TiN (space group P-6m2, #187), using the MoN cell parameters by PET-OMat-S (machine-learned potential) (remark: without LO-TO splitting) -> top zone-centre optical mode 426 cm⁻¹
In₃BN₃P (space group P3m1, #156), -1% (11-20) biaxial strain by DFT-r2SCAN (remark: without LO-TO splitting) -> top zone-centre optical mode 936 cm⁻¹
Zr₂Ru₃PtSi₃ (space group Amm2, #38) by MACE-MPA-0 (machine-learned potential) (remark: without LO-TO splitting) -> top zone-centre optical mode 375 cm⁻¹
Ni₆In₅Sn (space group R32, #155), under +0.75% shear between [0001] and [1-100] by DFT-PBEsol (remark: without LO-TO splitting) -> top zone-centre optical mode 234 cm⁻¹
ZrHf₂Se₄Te₂ (space group P3m1, #156) by rVV10 (remark: without LO-TO splitting) -> top zone-centre optical mode 233 cm⁻¹
Cs₂OsO₂F₄ (space group C2/m, #12), [001] axis strained by +2.4%, remaining dimensions unchanged by DFT-r2SCAN (remark: without LO-TO splitting) -> top zone-centre optical mode 947 cm⁻¹
HfO₂ (space group Pbca, #61) by DFT-PBEsol (remark: without LO-TO splitting) -> top zone-centre optical mode 784 cm⁻¹; vs measured: HfO2 (P21/c): highest zone-centre phonon = 773 cm⁻¹ (Raman scattering)
TiMoS₄ (space group R3m, #160), -0.8% [1-100] uniaxial strain by r2SCAN+D3(BJ) (remark: without LO-TO splitting) -> top zone-centre optical mode 457 cm⁻¹
MgNb₂Ni₃ (space group P4/mmm, #123), +1.6% equibiaxial strain in (001), other strain components zero by PET-OMAD-S (machine-learned potential) (remark: without LO-TO splitting) -> top zone-centre optical mode 265 cm⁻¹
Ta₃Mn (space group Cmmm, #65), using the W₃Mn cell parameters by DFT-PBEsol (remark: without LO-TO splitting) -> top zone-centre optical mode 286 cm⁻¹
Al₅N₂P₃ (space group R3m, #160), [11-20] axis strained by -2.4%, remaining dimensions unchanged by PET-OMAD-S (machine-learned potential) (remark: without LO-TO splitting) -> top zone-centre optical mode 684 cm⁻¹
Cs₂NaNbSe₄ (space group I-42m, #121) by DFT-r2SCAN (remark: without LO-TO splitting) -> top zone-centre optical mode 311 cm⁻¹
ZnAlBSe₄ (space group I-4, #82) by DFT-r2SCAN (remark: without LO-TO splitting) -> top zone-centre optical mode 574 cm⁻¹
InGa2Al2P5 (space group R3m) by DFT-PBEsol (remark: without LO-TO splitting) -> top zone-centre optical mode 452 cm⁻¹
AlB₃As₄ (space group R3m, #160), external pressure of 4 GPa by MACE-MPA-0 (machine-learned potential) (remark: without LO-TO splitting) -> top zone-centre optical mode 529 cm⁻¹
ScAgPdIn (space group I-4m2, #119), using the ScIrPdIn cell parameters by DFT-r2SCAN (remark: without LO-TO splitting) -> top zone-centre optical mode 247 cm⁻¹
ZrReS₄ (space group Cm, #8) by r2SCAN+D3(BJ) (remark: without LO-TO splitting) -> top zone-centre optical mode 399 cm⁻¹
ZnBi₂TiO₆ (space group R3, #146) by SevenNet-0 (machine-learned potential) (remark: without LO-TO splitting) -> top zone-centre optical mode 650 cm⁻¹
TiTeHI (space group R3m), on the lattice of TiSeHI by r2SCAN+D3(BJ) (remark: without LO-TO splitting) -> top zone-centre optical mode 903 cm⁻¹
Cr2Tl (space group I4/mmm) by DFT-HSE06 (remark: without LO-TO splitting) -> top zone-centre optical mode 374 cm⁻¹
HfTe (space group I4₁md, #109), under +6.75% shear between [110] and [001] by DFT-PBEsol (remark: without LO-TO splitting) -> top zone-centre optical mode 194 cm⁻¹
SrMg5 (space group P6/mmm) by DFT-r2SCAN (remark: without LO-TO splitting) -> top zone-centre optical mode 284 cm⁻¹
MoSi2-type Au₂Al, +1% (110) biaxial strain by DFT-HSE06 (remark: without LO-TO splitting) -> top zone-centre optical mode 215 cm⁻¹
C49 HfSi2 (space group Cmcm) by DFT-HSE06 (remark: without LO-TO splitting) -> top zone-centre optical mode 451 cm⁻¹